Computed values

At the r2SCANh level, LiAlSi2O6 (C2/c) shows a formation energy from the elements of -3.06 eV per atom. As measured, it has a formation enthalpy of -730.1 kcal/mol (α spodumene, 298 K).

According to rev-vdW-DF2, YCrO4 (yttrium chromate(V)) (I41/amd) has an a-axis lattice constant of 7.124 angstrom and a unit-cell parameter c of 6.255 angstrom. Measurements on YCrO4 (I41/amd) find a = 7.089, c = 6.281 Å (zircon, 300 K, powder XRD).

According to BEEF-vdW, InSb2S4Cl (C2/m) has a formation energy from the elements of -0.51 eV per atom.

According to r2SCAN+rVV10, Ca2CuO3 (dicalcium cuprate) (Immm) has an E_coh of 5.32 eV per atom.